Relaxed structures from a DFT study of Ir on Mo's site in MoS2 (R3m)

They can include metastable forms and reference structures, such as a clean host or a free molecule. Learned potentials proposed many of the starting structures, and made any amorphous part.

A periodic cell (IrMo15S32, charge -1), relaxed in r2SCAN+rVV10 with forces of up to 0.13 eV/Å left:
48
Lattice="6.3508 -3.6667 -6.1949 0 7.3333 -6.1949 6.3508 3.6667 6.1949" pbc="T T T"
S 3.195 3.646 -7.752
S 6.386 3.65 -7.756
S 9.557 3.715 -7.688
S 7.986 6.417 -7.716
S 11.231 6.548 -7.489
Mo 3.195 1.832 -6.199
Mo 6.352 1.817 -6.206
Mo 9.523 1.832 -6.182
Mo 1.639 4.621 -6.221
Mo 4.803 4.574 -6.217
Mo 7.928 4.579 -6.161
Mo 11.075 4.648 -6.061
Mo 9.46 7.369 -6.078
S 6.284 -1.96 -4.784
S 7.927 0.873 -4.653
S 3.199 3.676 -4.665
S 1.688 6.428 -4.713
S 4.795 6.408 -4.661
S 4.771 0.916 -4.627
S 6.34 3.639 -4.638
S 9.48 3.629 -4.595
S 7.869 6.41 -4.585
S 10.879 6.344 -4.407
S 1.819 -1.031 -1.749
S 4.878 -0.945 -1.611
S 3.208 1.863 -1.596
S 6.361 1.853 -1.56
S 12.673 1.891 -1.625
S 1.602 4.61 -1.574
S 11.106 4.586 -1.582
S 9.479 1.822 -1.52
S 4.774 4.627 -1.547
S 7.919 4.613 -1.538
S 6.302 7.413 -1.501
Ir 0.523 0.099 -0.244
Mo 3.28 -0.053 -0.091
Mo 1.563 2.761 -0.053
Mo 6.366 0.001 -0.009
Mo 4.772 2.77 -0.021
Mo 7.915 2.772 0.019
Mo 11.026 2.792 -0.01
Mo 6.347 5.547 0.021
S 3.173 1.815 1.489
S 6.321 1.846 1.556
S 9.498 1.887 1.587
S 4.765 4.59 1.561
S 7.934 4.62 1.566
S 6.378 7.399 1.581

A periodic cell (IrMo15S32, charge -1, atomic moments summing to 1.8 μB), relaxed in r2SCAN+rVV10 with forces of up to 0.11 eV/Å left:
48
Lattice="6.3508 -3.6667 -6.1949 0 7.3333 -6.1949 6.3508 3.6667 6.1949" pbc="T T T"
S 6.343 -1.651 -7.875
S 6.376 3.678 -7.752
S 9.547 3.704 -7.694
S 7.986 6.412 -7.699
S 11.247 6.493 -7.494
Mo 3.192 1.844 -6.2
Mo 6.353 1.846 -6.209
Mo 9.524 1.841 -6.181
Mo 4.777 4.583 -6.211
Mo 7.931 4.58 -6.152
Mo 6.356 7.329 -6.193
Mo 11.082 4.564 -6.063
Mo 9.491 7.323 -6.069
S 6.341 -1.848 -4.769
S 1.566 6.417 -4.769
S 7.932 0.91 -4.656
S 4.751 6.416 -4.656
S 4.774 0.937 -4.641
S 9.478 3.619 -4.577
S 3.198 3.67 -4.645
S 6.33 3.657 -4.633
S 7.88 6.402 -4.58
S 10.913 6.298 -4.405
S 8.091 9.983 -1.691
S 4.839 -0.933 -1.597
S 6.38 1.834 -1.551
S 3.212 1.862 -1.6
S 11.106 4.616 -1.58
S 1.61 4.663 -1.591
S 9.55 7.309 -1.579
S 9.525 1.785 -1.51
S 4.775 4.605 -1.544
S 7.935 4.581 -1.534
S 6.303 7.356 -1.507
Ir 0.431 0.242 -0.28
Mo 3.235 -0.033 -0.081
Mo 1.588 2.822 -0.075
Mo 7.946 2.748 0.023
Mo 4.777 2.757 -0.018
Mo 11.087 2.814 -0.02
Mo 6.352 5.505 0.025
Mo 7.978 8.199 -0.024
S 3.161 1.825 1.485
S 6.339 1.835 1.556
S 9.551 1.862 1.589
S 4.764 4.569 1.564
S 7.953 4.59 1.568
S 6.389 7.341 1.585

A periodic cell (IrMo15S32, charge +1), relaxed in r2SCAN+rVV10 with forces of up to 0.14 eV/Å left:
48
Lattice="6.3508 -3.6667 -6.1949 0 7.3333 -6.1949 6.3508 3.6667 6.1949" pbc="T T T"
S 6.352 -1.696 -7.804
S 4.758 0.954 -7.756
S 7.945 0.954 -7.756
S 6.351 3.692 -7.745
Ir 6.352 -3.386 -6.197
Mo 4.774 -0.87 -6.205
Mo 7.931 -0.871 -6.206
Mo 3.175 1.842 -6.197
Mo 6.351 1.858 -6.198
Mo 4.743 4.589 -6.195
Mo 7.961 4.59 -6.197
Mo 3.155 7.325 -6.198
Mo 6.352 7.329 -6.198
Mo 9.55 7.324 -6.199
S 1.468 6.411 -4.723
S 11.236 6.409 -4.725
S 6.352 -1.685 -4.604
S 4.76 0.948 -4.643
S 7.946 0.949 -4.645
S 3.175 3.657 -4.619
S 6.353 3.69 -4.645
S 9.53 3.658 -4.622
S 4.741 6.418 -4.641
S 7.964 6.418 -4.642
S 4.742 -0.917 -1.557
S 7.962 -0.916 -1.558
S 3.162 1.821 -1.562
S 6.352 1.823 -1.557
S 9.542 1.822 -1.561
S 4.756 4.554 -1.559
S 7.949 4.554 -1.558
S 6.354 7.242 -1.571
S 3.178 7.324 -1.58
S 9.526 7.324 -1.577
S 4.885 10.073 -1.478
S 7.82 10.072 -1.476
Mo 4.753 2.73 -0.006
Mo 7.951 2.73 -0.005
Mo 6.352 5.445 0
Mo 3.179 5.509 -0.004
Mo 4.788 8.126 -0.005
Mo 7.918 8.128 -0.002
S 6.352 1.822 1.547
S 3.159 1.826 1.55
S 9.545 1.825 1.551
S 7.952 4.55 1.556
S 4.751 4.55 1.554
S 6.351 7.246 1.566

A periodic cell (IrMo15S32, charge +1, atomic moments summing to 1.8 μB), relaxed in r2SCAN+rVV10:
48
Lattice="6.3508 -3.6667 -6.1949 0 7.3333 -6.1949 6.3508 3.6667 6.1949" pbc="T T T"
S 6.354 -1.77 -7.772
S 6.354 3.666 -7.748
S 1.556 6.437 -7.698
S 11.151 6.436 -7.7
Ir 6.352 -3.544 -6.199
Mo 3.175 1.837 -6.197
Mo 6.354 1.835 -6.196
Mo 4.764 4.584 -6.196
Mo 7.944 4.584 -6.196
Mo 6.354 7.328 -6.198
S 1.554 6.439 -4.697
S 11.154 6.438 -4.695
S 6.354 -1.768 -4.625
S 4.762 0.922 -4.642
S 7.947 0.922 -4.643
S 3.184 3.664 -4.632
S 6.355 3.667 -4.642
S 9.525 3.664 -4.633
S 4.781 6.407 -4.627
S 7.928 6.407 -4.628
S 4.78 -0.927 -1.572
S 7.929 -0.927 -1.572
S 3.189 1.831 -1.558
S 6.355 1.833 -1.562
S 9.52 1.831 -1.558
S 1.596 4.591 -1.556
S 4.767 4.576 -1.561
S 7.942 4.576 -1.56
S 11.112 4.591 -1.555
S 3.173 7.329 -1.566
S 6.355 7.31 -1.562
S 9.536 7.329 -1.566
Mo 3.228 -0.002 -0.002
Mo 9.481 -0.002 -0.003
Mo 4.771 2.747 -0.004
Mo 7.937 2.747 -0.003
Mo 1.609 2.768 -0.004
Mo 11.099 2.769 -0.003
Mo 3.183 5.503 -0.003
Mo 6.354 5.486 -0.003
Mo 4.762 8.196 -0.004
Mo 7.947 8.196 -0.003
S 3.19 1.833 1.554
S 6.354 1.833 1.554
S 9.519 1.832 1.555
S 4.767 4.576 1.554
S 7.942 4.575 1.555
S 6.354 7.31 1.557

A periodic cell (IrMo15S32, charge +3), relaxed in r2SCAN+rVV10 with forces of up to 0.14 eV/Å left:
48
Lattice="6.3508 -3.6667 -6.1949 0 7.3333 -6.1949 6.3508 3.6667 6.1949" pbc="T T T"
Ir 6.358 3.67 -12.377
S 6.353 -1.836 -7.712
S 4.76 0.92 -7.727
S 7.943 0.92 -7.728
S 3.176 3.664 -7.726
S 6.351 3.665 -7.726
S 9.526 3.663 -7.729
S 1.593 6.421 -7.716
S 4.775 6.412 -7.739
S 7.927 6.412 -7.742
S 11.113 6.421 -7.718
Mo 4.754 -0.91 -6.178
Mo 7.952 -0.91 -6.178
Mo 3.165 1.828 -6.175
Mo 6.352 1.832 -6.171
Mo 1.589 4.58 -6.176
Mo 4.764 4.585 -6.172
Mo 7.939 4.585 -6.174
Mo 11.114 4.578 -6.18
Mo 3.198 7.336 -6.179
Mo 9.505 7.335 -6.182
S 6.353 -1.839 -4.643
S 4.758 0.916 -4.62
S 7.946 0.916 -4.62
S 3.173 3.665 -4.62
S 6.352 3.667 -4.615
S 9.53 3.664 -4.623
S 1.586 6.428 -4.641
S 4.774 6.418 -4.613
S 7.93 6.417 -4.615
S 11.111 6.423 -4.645
S 6.352 1.84 -1.552
S 3.184 1.837 -1.546
S 9.521 1.837 -1.547
S 4.768 4.581 -1.547
S 7.937 4.581 -1.546
S 6.353 7.326 -1.545
Mo 6.352 0.017 0.016
Mo 4.77 2.75 0.012
Mo 7.935 2.75 0.012
Mo 3.188 5.494 0.018
Mo 6.352 5.497 0.011
S 3.188 1.839 1.577
S 6.352 1.843 1.577
S 9.517 1.837 1.577
S 4.772 4.58 1.574
S 7.931 4.579 1.575
S 6.35 7.322 1.576

A periodic cell (IrMo15S32, charge -3), relaxed in r2SCAN+rVV10:
48
Lattice="6.3508 -3.6667 -6.1949 0 7.3333 -6.1949 6.3508 3.6667 6.1949" pbc="T T T"
S 7.956 1.009 -7.793
S 6.387 3.687 -7.745
S 9.555 3.715 -7.695
S 8 6.417 -7.699
S 11.335 6.539 -7.425
Mo 7.908 -0.815 -6.272
Mo 3.245 7.258 -6.272
Mo 6.354 1.846 -6.21
Mo 3.22 1.858 -6.203
Mo 9.508 1.852 -6.18
Mo 4.78 4.582 -6.208
Mo 6.36 7.312 -6.186
Mo 11.105 4.549 -6.072
Mo 7.947 4.588 -6.149
Mo 9.494 7.347 -6.071
S 6.294 -1.841 -4.798
S 1.539 6.372 -4.8
S 4.776 0.946 -4.628
S 7.924 0.916 -4.649
S 9.494 3.63 -4.577
S 3.21 3.662 -4.63
S 6.341 3.66 -4.636
S 4.757 6.405 -4.645
S 7.898 6.407 -4.576
S 10.972 6.335 -4.433
S 12.655 2.036 -1.68
S 8.084 9.94 -1.684
S 4.846 -0.941 -1.597
S 3.188 1.847 -1.587
S 11.109 4.632 -1.595
S 9.567 7.305 -1.592
S 6.356 1.825 -1.543
S 9.498 1.79 -1.514
S 4.754 4.591 -1.536
S 7.936 4.583 -1.528
S 6.297 7.333 -1.515
Ir 0.561 0.323 -0.269
Mo 4.752 2.742 -0.012
Mo 7.927 2.74 0.022
Mo 11.022 2.857 -0.029
Mo 6.335 5.492 0.023
Mo 7.987 8.117 -0.03
S 3.134 1.812 1.488
S 6.319 1.827 1.558
S 9.527 1.872 1.579
S 4.743 4.557 1.563
S 7.955 4.59 1.556
S 6.385 7.315 1.575

A periodic cell (IrMo15S32, charge -2, atomic moments summing to 0.9 μB), relaxed in r2SCAN+rVV10 with forces of up to 0.14 eV/Å left:
48
Lattice="6.3508 -3.6667 -6.1949 0 7.3333 -6.1949 6.3508 3.6667 6.1949" pbc="T T T"
S 7.954 1.011 -7.794
S 6.376 3.681 -7.752
S 9.552 3.71 -7.693
S 7.996 6.413 -7.699
S 11.316 6.527 -7.437
Mo 7.917 -0.816 -6.272
Mo 3.245 7.269 -6.274
Mo 3.194 1.843 -6.202
Mo 6.348 1.849 -6.212
Mo 9.512 1.848 -6.183
Mo 4.776 4.579 -6.211
Mo 7.933 4.582 -6.154
Mo 6.36 7.322 -6.191
Mo 11.097 4.56 -6.071
Mo 9.498 7.326 -6.066
S 6.325 -1.822 -4.771
S 1.561 6.394 -4.777
S 7.925 0.923 -4.652
S 4.76 6.406 -4.651
S 4.77 0.943 -4.634
S 9.485 3.626 -4.581
S 3.2 3.66 -4.638
S 6.332 3.659 -4.635
S 7.888 6.401 -4.578
S 10.945 6.317 -4.428
S 12.675 2.039 -1.69
S 8.091 9.957 -1.688
S 4.846 -0.942 -1.598
S 6.367 1.826 -1.55
S 3.197 1.853 -1.59
S 11.103 4.621 -1.591
S 9.549 7.305 -1.584
S 9.515 1.786 -1.51
S 4.76 4.595 -1.542
S 7.928 4.573 -1.534
S 6.303 7.337 -1.512
Ir 0.54 0.318 -0.265
Mo 4.765 2.747 -0.017
Mo 7.932 2.739 0.022
Mo 11.055 2.834 -0.022
Mo 6.338 5.493 0.022
Mo 7.972 8.154 -0.021
S 3.144 1.818 1.479
S 6.327 1.828 1.558
S 9.541 1.867 1.585
S 4.749 4.561 1.562
S 7.947 4.582 1.563
S 6.386 7.321 1.582

A periodic cell (IrMo15S32, atomic moments summing to 0.9 μB), relaxed in r2SCAN+rVV10 with forces of up to 0.12 eV/Å left:
48
Lattice="6.3508 -3.6667 -6.1949 0 7.3333 -6.1949 6.3508 3.6667 6.1949" pbc="T T T"
S 6.354 -1.697 -7.803
S 4.762 0.941 -7.753
S 6.354 3.679 -7.747
Ir 6.345 -3.398 -6.197
Mo 4.76 -0.877 -6.198
Mo 7.95 -0.877 -6.199
Mo 3.183 1.843 -6.198
Mo 6.355 1.848 -6.198
Mo 9.527 1.843 -6.199
Mo 4.753 4.585 -6.198
Mo 7.956 4.585 -6.198
Mo 3.211 7.323 -6.195
Mo 6.355 7.317 -6.197
Mo 9.501 7.322 -6.195
S 1.484 6.43 -4.734
S 11.22 6.424 -4.73
S 6.355 -1.69 -4.592
S 4.762 0.941 -4.642
S 7.947 0.94 -4.643
S 3.181 3.66 -4.623
S 6.355 3.679 -4.647
S 9.527 3.659 -4.624
S 4.766 6.404 -4.629
S 7.945 6.404 -4.63
S 4.764 -0.927 -1.569
S 7.946 -0.927 -1.568
S 3.175 1.823 -1.554
S 6.355 1.823 -1.555
S 9.535 1.822 -1.554
S 1.596 4.607 -1.559
S 4.759 4.56 -1.558
S 7.951 4.56 -1.557
S 3.174 7.324 -1.579
S 6.355 7.264 -1.569
S 9.534 7.324 -1.579
S 4.866 10.092 -1.468
S 7.838 10.098 -1.464
Mo 4.762 2.736 -0.002
Mo 7.948 2.736 -0.002
Mo 6.355 5.46 -0.002
Mo 4.778 8.135 -0.006
Mo 7.931 8.137 -0.005
S 6.355 1.822 1.549
S 3.176 1.825 1.553
S 9.534 1.823 1.553
S 4.757 4.561 1.554
S 7.953 4.561 1.554
S 6.354 7.268 1.559

A periodic cell (IrMo15S32, atomic moments summing to 2.7 μB), relaxed in r2SCAN+rVV10:
48
Lattice="6.3508 -3.6667 -6.1949 0 7.3333 -6.1949 6.3508 3.6667 6.1949" pbc="T T T"
S 3.192 3.663 -7.761
S 6.354 3.662 -7.753
S 6.354 -1.822 -7.723
S 1.596 6.418 -7.721
S 11.113 6.418 -7.72
Mo 3.189 1.841 -6.197
Mo 6.354 1.831 -6.198
Mo 9.52 1.842 -6.197
Mo 1.613 4.539 -6.195
Mo 4.771 4.583 -6.198
Mo 7.937 4.583 -6.198
Mo 6.354 7.329 -6.199
S 6.354 -1.824 -4.671
S 1.596 6.419 -4.671
S 11.113 6.42 -4.671
S 4.769 0.928 -4.631
S 7.94 0.928 -4.632
S 3.195 3.665 -4.632
S 6.354 3.664 -4.644
S 9.514 3.665 -4.632
S 4.783 6.41 -4.631
S 7.926 6.409 -4.63
S 4.783 -0.924 -1.572
S 7.925 -0.924 -1.572
S 3.192 1.843 -1.557
S 6.354 1.836 -1.56
S 9.517 1.842 -1.557
S 1.591 4.594 -1.567
S 4.767 4.589 -1.555
S 7.942 4.588 -1.555
S 11.117 4.595 -1.567
S 3.165 7.33 -1.566
S 6.354 7.331 -1.555
Ir 0.004 0.012 -0.009
Mo 3.24 0.012 -0.004
Mo 9.468 0.011 -0.004
Mo 1.629 2.79 -0.003
Mo 4.775 2.755 -0.003
Mo 7.934 2.755 -0.003
Mo 11.08 2.79 -0.002
Mo 6.354 5.5 -0.001
Mo 4.745 8.205 -0.001
S 3.193 1.842 1.553
S 6.354 1.836 1.552
S 9.516 1.841 1.553
S 4.766 4.588 1.552
S 7.943 4.588 1.552
S 6.354 7.331 1.555

A periodic cell (IrMo15S32, charge +2, atomic moments summing to 0.9 μB), relaxed in r2SCAN+rVV10 with forces of up to 0.12 eV/Å left:
48
Lattice="6.3508 -3.6667 -6.1949 0 7.3333 -6.1949 6.3508 3.6667 6.1949" pbc="T T T"
S 6.352 -1.759 -7.771
S 4.758 0.938 -7.751
S 6.352 3.678 -7.748
Ir 6.352 -3.513 -6.201
Mo 4.764 -0.89 -6.201
Mo 7.941 -0.891 -6.202
Mo 6.352 1.846 -6.195
Mo 4.755 4.588 -6.196
Mo 7.949 4.588 -6.197
S 1.532 6.418 -4.69
S 11.172 6.417 -4.69
S 6.352 -1.758 -4.632
S 4.758 0.934 -4.643
S 7.947 0.933 -4.643
S 3.18 3.662 -4.629
S 6.352 3.679 -4.641
S 9.525 3.662 -4.631
S 4.757 6.418 -4.639
S 7.947 6.418 -4.639
S 4.758 -0.917 -1.562
S 7.946 -0.917 -1.563
S 3.174 1.829 -1.564
S 6.352 1.832 -1.564
S 9.531 1.83 -1.564
S 1.595 4.604 -1.556
S 4.763 4.567 -1.563
S 7.941 4.567 -1.563
S 3.173 7.327 -1.568
S 6.353 7.289 -1.565
S 9.531 7.326 -1.568
S 4.819 10.081 -1.514
S 7.885 10.08 -1.513
Mo 3.177 -0.002 -0.005
Mo 6.352 0.006 -0.005
Mo 9.527 -0.002 -0.006
Mo 4.761 2.74 -0.006
Mo 7.943 2.74 -0.006
Mo 3.186 5.502 -0.003
Mo 6.352 5.471 -0.004
Mo 9.518 5.502 -0.002
Mo 4.766 8.182 -0.004
Mo 7.939 8.182 -0.003
S 3.175 1.831 1.554
S 6.352 1.832 1.552
S 9.53 1.831 1.554
S 4.763 4.565 1.555
S 7.941 4.565 1.555
S 6.352 7.29 1.559

A periodic cell (IrMo15S32, atomic moments summing to 0.8 μB), relaxed in r2SCAN+rVV10 with forces of up to 0.14 eV/Å left:
48
Lattice="6.3508 -3.6667 -6.1949 0 7.3333 -6.1949 6.3508 3.6667 6.1949" pbc="T T T"
S 10.927 6.314 -7.852
S 7.858 6.385 -7.772
S 6.314 3.639 -7.741
S 9.491 3.639 -7.746
S 3.148 3.684 -7.711
S 4.747 6.412 -7.74
Mo 4.781 -0.945 -6.192
Mo 3.172 1.825 -6.175
Mo 6.348 1.805 -6.187
Mo 9.507 1.824 -6.189
Mo 4.753 4.582 -6.173
Mo 7.898 4.565 -6.196
Mo 11.059 4.585 -6.199
Mo 6.34 7.324 -6.188
Mo 9.448 7.28 -6.223
Mo 1.586 4.625 -6.144
S 6.427 -1.93 -4.711
S 4.765 0.876 -4.633
S 7.936 0.914 -4.611
S 6.333 3.639 -4.632
S 3.173 3.662 -4.617
S 9.49 3.651 -4.641
S 4.784 6.407 -4.597
S 7.893 6.391 -4.63
S 10.989 6.376 -4.631
S 1.679 6.424 -4.548
S 9.519 1.828 -1.553
S 1.588 4.579 -1.57
S 0.043 1.791 -1.514
S 3.236 1.848 -1.538
S 6.362 1.836 -1.55
S 4.775 4.602 -1.541
S 7.935 4.594 -1.539
S 11.105 4.56 -1.541
S 6.362 7.369 -1.527
S 1.508 -0.801 -1.388
Ir 12.311 -0.046 -0.09
Mo 7.941 2.749 0.004
Mo 1.688 2.788 0.011
Mo 4.8 2.768 0.016
Mo 6.352 5.523 0.016
Mo 3.253 0.054 0.051
S 9.524 1.805 1.542
S 6.375 1.833 1.569
S 3.232 1.872 1.584
S 4.77 4.607 1.57
S 7.934 4.582 1.569
S 6.334 7.363 1.568

A periodic cell (IrMo15S32, charge -1), relaxed in r2SCAN+rVV10:
48
Lattice="6.3508 -3.6667 -6.1949 0 7.3333 -6.1949 6.3508 3.6667 6.1949" pbc="T T T"
S 7.925 0.956 -7.786
S 9.47 3.646 -7.785
S 6.31 3.677 -7.75
Mo 4.777 -0.878 -6.196
Mo 3.177 1.849 -6.201
Mo 6.337 1.837 -6.204
Mo 9.485 1.849 -6.204
Mo 4.719 4.597 -6.201
Mo 7.913 4.579 -6.204
Mo 6.327 7.317 -6.2
Mo 9.489 7.289 -6.2
S 1.398 6.506 -4.768
S 6.394 -1.764 -4.657
S 6.315 3.675 -4.655
S 11.059 6.329 -4.651
S 4.753 0.933 -4.641
S 7.924 0.954 -4.623
S 9.474 3.647 -4.627
S 3.15 3.678 -4.631
S 4.726 6.419 -4.63
S 7.908 6.403 -4.64
S 4.722 -0.91 -1.573
S 7.907 -0.924 -1.566
S 6.36 1.826 -1.554
S 3.203 1.857 -1.561
S 4.752 4.581 -1.552
S 7.945 4.566 -1.552
S 11.1 4.594 -1.563
S 6.334 7.289 -1.562
S 9.498 7.346 -1.573
S 4.712 10.003 -1.555
S 9.539 1.822 -1.549
S 0.041 1.898 -1.543
Mo 3.202 0.057 -0.001
Ir 12.406 0.154 -0.003
Mo 4.779 2.748 -0.001
Mo 7.948 2.733 -0.004
Mo 1.68 2.847 -0.009
Mo 6.353 5.476 -0.003
Mo 4.712 8.113 -0.011
Mo 7.904 8.182 -0.004
S 6.362 1.822 1.55
S 9.535 1.82 1.548
S 4.75 4.583 1.548
S 7.949 4.566 1.546
S 6.33 7.292 1.549
S 3.199 1.858 1.555
S 7.752 2.843 4.765

A periodic cell (IrMo15S32, charge -1), relaxed in r2SCAN+rVV10 with forces of up to 0.12 eV/Å left:
48
Lattice="6.3508 -3.6667 -6.1949 0 7.3333 -6.1949 6.3508 3.6667 6.1949" pbc="T T T"
S 6.344 -1.65 -7.889
S 6.367 3.674 -7.76
S 9.549 3.707 -7.695
S 7.988 6.41 -7.706
S 11.282 6.515 -7.463
Mo 7.927 -0.834 -6.27
Mo 3.244 7.283 -6.276
Mo 6.347 1.846 -6.214
Mo 9.52 1.84 -6.187
Mo 4.776 4.579 -6.213
Mo 7.92 4.576 -6.16
Mo 11.085 4.583 -6.07
Mo 9.499 7.308 -6.066
S 6.355 -1.82 -4.744
S 7.929 0.92 -4.657
S 3.186 3.666 -4.651
S 1.596 6.423 -4.739
S 4.765 6.412 -4.658
S 4.768 0.93 -4.641
S 9.475 3.619 -4.589
S 6.325 3.654 -4.635
S 7.874 6.396 -4.582
S 10.913 6.302 -4.421
S 8.098 9.985 -1.702
S 4.847 -0.938 -1.599
S 6.377 1.833 -1.56
S 3.211 1.86 -1.596
S 11.1 4.599 -1.578
S 1.604 4.667 -1.597
S 9.525 7.314 -1.565
S 9.529 1.788 -1.507
S 4.77 4.602 -1.549
S 7.924 4.57 -1.539
S 6.311 7.352 -1.508
Ir 0.51 0.285 -0.257
Mo 6.362 0.001 -0.002
Mo 7.938 2.738 0.022
Mo 4.779 2.755 -0.021
Mo 11.086 2.797 -0.012
Mo 6.343 5.501 0.021
Mo 9.528 5.497 -0.005
Mo 7.951 8.214 -0.01
S 3.161 1.825 1.479
S 6.334 1.832 1.559
S 9.55 1.858 1.588
S 4.757 4.568 1.561
S 7.939 4.579 1.569
S 6.381 7.336 1.584

A periodic cell (IrMo15S32, atomic moments summing to 0.9 μB), relaxed in r2SCAN+rVV10 with forces of up to 0.15 eV/Å left:
48
Lattice="6.3508 -3.6667 -6.1949 0 7.3333 -6.1949 6.3508 3.6667 6.1949" pbc="T T T"
S 6.365 3.674 -7.76
S 9.545 3.702 -7.695
S 7.978 6.411 -7.704
S 11.214 6.476 -7.526
Mo 4.774 -0.893 -6.206
Mo 3.178 1.833 -6.197
Mo 6.353 1.844 -6.213
Mo 1.603 4.586 -6.203
Mo 4.775 4.585 -6.211
Mo 7.918 4.574 -6.159
Mo 11.075 4.586 -6.064
Mo 9.502 7.303 -6.071
S 6.378 -1.841 -4.744
S 7.938 0.911 -4.662
S 3.184 3.676 -4.654
S 1.584 6.448 -4.739
S 4.754 6.422 -4.659
S 4.775 0.922 -4.65
S 9.471 3.613 -4.588
S 6.324 3.655 -4.632
S 7.87 6.399 -4.587
S 10.877 6.276 -4.393
S 1.735 -0.989 -1.692
S 0.014 1.996 -1.687
S 4.835 -0.928 -1.595
S 6.39 1.841 -1.56
S 3.225 1.867 -1.605
S 4.786 4.61 -1.552
S 11.105 4.593 -1.568
S 1.611 4.657 -1.593
S 9.524 7.322 -1.559
S 9.541 1.783 -1.507
S 7.935 4.578 -1.539
S 6.309 7.367 -1.503
Ir 0.383 0.214 -0.268
Mo 3.231 -0.019 -0.079
Mo 1.601 2.81 -0.075
Mo 6.357 0.009 -0.002
Mo 7.955 2.746 0.022
Mo 4.79 2.762 -0.022
Mo 3.181 5.502 0.007
Mo 6.357 5.512 0.023
S 3.176 1.834 1.486
S 6.348 1.84 1.558
S 9.561 1.848 1.591
S 4.772 4.575 1.562
S 7.95 4.586 1.572
S 6.379 7.35 1.591

A periodic cell (IrMo31S64, charge -1), relaxed in r2SCAN+rVV10:
96
Lattice="-12.7017 0 0 -6.3508 -11 0 -6.3508 -3.6667 12.3898" pbc="T T T"
Mo -11.148 -8.225 0.023
Mo -8.039 -8.215 0.001
Mo -12.711 -5.452 0.021
Mo -9.519 -5.5 0.006
Mo -3.187 -5.505 0.008
Mo -4.771 -2.756 0.036
Mo -9.6 -10.961 0.123
Mo -1.627 -2.694 0.127
S -6.431 -9.313 1.414
S -15.887 -9.194 1.497
S -4.78 -6.468 1.547
S -9.504 -3.663 1.541
S -11.016 -0.916 1.484
S -7.907 -0.932 1.54
S -12.735 -9.159 1.558
S -9.576 -9.111 1.606
S -14.297 -6.41 1.556
S -11.131 -6.38 1.572
S -7.941 -6.419 1.573
S -6.358 -3.698 1.564
S -3.215 -3.703 1.596
S -12.677 -3.602 1.583
S -4.833 -0.928 1.612
S -1.818 -0.989 1.785
S -19.053 -11 4.636
S -15.881 -10.999 4.642
S -12.708 -10.998 4.642
S -9.534 -10.998 4.638
S -17.47 -8.253 4.636
S -14.296 -8.252 4.638
S -11.12 -8.251 4.636
S -7.935 -8.251 4.634
S -15.882 -5.501 4.638
S -12.705 -5.499 4.635
S -9.526 -5.498 4.632
S -6.349 -5.499 4.64
S -14.293 -2.751 4.637
S -11.112 -2.745 4.638
S -7.94 -2.745 4.64
S -4.766 -2.749 4.641
Mo -15.88 -12.831 6.196
Mo -12.705 -12.832 6.196
Mo -17.47 -10.082 6.196
Mo -14.294 -10.082 6.197
Mo -11.116 -10.082 6.195
Mo -7.942 -10.085 6.189
Mo -15.881 -7.336 6.19
Mo -12.705 -7.333 6.19
Mo -9.527 -7.332 6.186
Mo -6.353 -7.332 6.193
Mo -14.29 -4.584 6.19
Mo -11.113 -4.582 6.188
Mo -7.941 -4.581 6.19
Mo -4.765 -4.583 6.196
Mo -12.706 -1.835 6.19
Mo -3.177 -1.833 6.191
S -19.058 -11.003 7.747
S -12.704 -10.997 7.75
S -9.527 -10.999 7.748
S -14.291 -8.248 7.748
S -11.112 -8.245 7.744
S -7.943 -8.249 7.743
S -15.87 -5.506 7.737
S -12.697 -5.5 7.743
S -9.525 -5.499 7.748
S -14.29 -2.752 7.747
S -11.118 -2.753 7.746
S -7.943 -2.753 7.75
S -15.882 -11 7.753
S -17.47 -8.249 7.751
S -6.357 -5.498 7.75
S -4.765 -2.748 7.75
S -17.225 -4.708 10.644
S -22.2 -12.819 10.801
S -19.051 -12.818 10.836
S -12.741 -12.79 10.777
S -14.306 -10.082 10.821
S -11.109 -10.074 10.822
S -20.633 -10.046 10.845
S -15.845 -7.366 10.832
S -12.668 -7.353 10.837
S -14.176 -4.62 10.788
S -15.932 -12.846 10.877
S -17.489 -10.054 10.856
S -19.097 -7.256 10.885
S -9.5 -7.29 10.895
S -11.067 -4.581 10.876
S -7.831 -4.452 11.093
Ir -24.885 -14.588 12.146
Mo -11.141 -11.917 12.343
Mo -15.771 -3.724 12.307
Mo -20.642 -11.903 12.377
Mo -12.704 -9.188 12.387
Mo -17.408 -6.391 12.363
Mo -14.253 -6.432 12.376
Mo -12.69 -3.671 12.388
